Calculated properties

| Compound | Symmetry | Method | Result | experimental value |
|---|---|---|---|---|
| germanium(IV) sulfide | I$\bar{4}$2d | WC | formation energy -0.33 eV atom⁻¹ | GeS2 (P21/c): formation enthalpy = -125 kJ/mol (at 298 K, by fluorine bomb calorimetry) |
| Mg2SiAl2 | P2/m | PET-OMAD-S (machine-learned potential) | Hill-averaged shear modulus G$_{H}$ 20.06 GPa; E$_{Hill}$ 54.20 GPa; Γ-point frequency of the computational cell's topmost phonon branch 342.4 1/cm; Poisson's ratio (Hill) 0.351; v$_{L}$ (polycrystal) 5.978 km s⁻¹; transverse wave speed c$_{T}$ in a polycrystalline solid 2.864 km s⁻¹ | - |